Simulation summary

Within LAK, RbCuF3 (space group Pm-3m) is found to have a density of states within about 0.4 eV of the Fermi level of 0.369 states/eV per atom.
3C-silicon carbide was studied in PBEsol+D3(BJ), where its volume equals 10.3 Å³/atom. As measured, SiC (F-43m) has a volume of 10.35 Å³/atom (diffraction).
Within LDA, NbVC (space group P3m1) is found to have a volume of 12.0 Å³/atom.
Within PET-MAD-S 1.6 (machine-learned potential), Lu$_{6}$ZnGeC$_{2}$ (space group P4/mmm) is found to have an energy of formation of -0.60 eV/atom.
Within r2SCAN+D3(BJ), AlB$_{7}$N$_{8}$ (space group Cm) (at 1 GPa) (remark: doubtful) is found to have a hole mass (harmonic mean over directions) of 1.066 m_e.
CaHf$_{2}$O$_{5}$ (space group Cmcm) ((001) in-plane biaxial strain of +1.5%) was studied in MACE-MPA-0 (machine-learned potential), where its volume equals 15.1 Å³/atom.
Within r2SCAN, PdNi (space group Pm$\bar{3}$m) (remark: doubtful: it includes the strain energy of another functional's geometry) is found to have an energy of formation of 0.07 eV/atom.
WTiO$_{4}$ (space group Cmmm) (under +2.25% shear between [100] and [010]) was studied in PBE+U, where its calculated band gap equals 0.00 eV.